Calculated properties

EAM (force field) predicts that CoFe8Ni3 in P2/m has a mean atomic volume of 11.6 Å3/atom.
HSE06+D3(BJ) predicts that ordered WSe₁.₅Te₀.₂₅S₀.₂₅ in P1 has a mean atomic volume of 20.1 Å3/atom.
DFT (PBEsol) gives Zr₂Ti₅C₃N₄ in R3m a mean atomic volume of 10.3 Å3/atom.
SOGGA11 predicts that Ca₃Ga₄Al₂ in C2/m has a mean atomic volume of 24.3 Å3/atom.
r2SCAN+D3(BJ) predicts that MgMn2O8 in P-3m1 has a mean atomic volume of 13.6 Å3/atom.
DFT (PBEsol) gives In₄AlN₃As₂ in Cm (ε_[010] = -1%, uniaxial) a mean atomic volume of 18.3 Å3/atom.
DFT (PBEsol) gives Ta₅Cr₄Ni in P4/mmm a mean atomic volume of 14.3 Å3/atom.
HSE06+D3 predicts that C₇H₄BrNSe in P2₁ has a mean atomic volume of 13.6 Å3/atom.
r2SCAN meta-GGA predicts that Pb₃Be₃S₂Se₄ in Cm (ε_[010] = -1.5%, uniaxial) has a mean atomic volume of 24.9 Å3/atom.
r2SCAN+D3(BJ) gives C12H4N4S3 in Pna21 (at 3 GPa) a mean atomic volume of 10.6 Å3/atom. As measured, C12H4N4S3 (Pna21) at ambient pressure has a volume of 12.41 Å³/atom (173 K, diffraction).
DFT (PBEsol) gives NiMn in P4/mmm a mean atomic volume of 11.0 Å3/atom. When it is measured, the volume is 11.89 Å³/atom (diffraction).
MS-B86bl predicts that ordered Cs₀.₅Rb₀.₅CuF₃ in I422 (P = 6 GPa) has a mean atomic volume of 14.5 Å3/atom.
r2SCAN+SOC predicts that CsScS₂ in P6₃/mmc (P = 2 GPa) has a mean atomic volume of 25.0 Å3/atom.
PET-OMat-S (machine-learned potential) gives Si₂GeC₃ in Cm (Cm chemical order, 33% hetero-pairs) a mean atomic volume of 11.0 Å3/atom.
HSE06 hybrid DFT gives ordered AlP₀.₂Sb₀.₈ in R3m ((0001) in-plane biaxial strain of +1%) a mean atomic volume of 27.9 Å3/atom.
OFR2 gives VPd₂Au in R3̄m a mean atomic volume of 14.9 Å3/atom.
HISS predicts that LaCoAs in I4₁md has a mean atomic volume of 20.1 Å3/atom.
DFT (PBEsol) predicts that Pd3Bi2Se2 in C2/m (-0.75% uniaxial strain along [001]) has a mean atomic volume of 21.3 Å3/atom.
EAM (force field) gives NiPd2Fe in P4/mmm (-1% biaxial strain in the (001) plane) a mean atomic volume of 13.2 Å3/atom.
HSE06 hybrid DFT gives K3BAs2 in C2/c a mean atomic volume of 31.6 Å3/atom.
SevenNet-0 (machine-learned potential) gives GaAlPAs in Pmm2 (at 3 GPa) a mean atomic volume of 21.3 Å3/atom.
HSE06 hybrid DFT predicts that Fe3GeO4 in I-42m (remark: not the ground state) has a mean atomic volume of 12.9 Å3/atom.
DFT (PBEsol) predicts that ordered ZrSi₂.₅Ge₁.₅C₂ in R3m (P = 1 GPa) has a mean atomic volume of 15.2 Å3/atom.
r2SCAN meta-GGA predicts that Ta₃CP in Cmcm has a mean atomic volume of 13.9 Å3/atom.
HSE06 hybrid DFT predicts that bismuth oxyfluoride in R3̄m has a mean atomic volume of 15.6 Å3/atom. As measured, BiOF (P4/nmm) has a volume of 14.57 Å³/atom (diffraction).
PET-OMAD-S (machine-learned potential) gives Ti₆C₃N in C2 a mean atomic volume of 11.7 Å3/atom.
r2SCAN+D3(BJ) predicts that C₄H₆Se₄ in P2₁/c has a mean atomic volume of 12.9 Å3/atom.
r2SCAN+rVV10 gives RuF₂Br₂ in Cmmm (remark: not the ground state) a mean atomic volume of 19.6 Å3/atom.
DFT (PBEsol) predicts that D023 MnPd₃ in I4/mmm ((100) in-plane biaxial strain of +1%) has a mean atomic volume of 14.4 Å3/atom. Measurements on unstrained MnPd3 (I4/mmm) find a volume of 14.83 Å³/atom (diffraction).
PET-OMat-S (machine-learned potential) predicts that ordered Cd₀.₈Zn₀.₂O in R3m (P = 8 GPa) has a mean atomic volume of 15.0 Å3/atom.
MACE-MPA-0 (machine-learned potential) gives palladium diselenide in Pa3̄ (P = 4 GPa) a mean atomic volume of 19.4 Å3/atom. Experiment gives PdSe2 (Pbca) at ambient pressure a volume of 21.20 Å³/atom (diffraction).
PET-OMAD-S (machine-learned potential) predicts that Mg₅Cd in Amm2 has a mean atomic volume of 21.7 Å3/atom.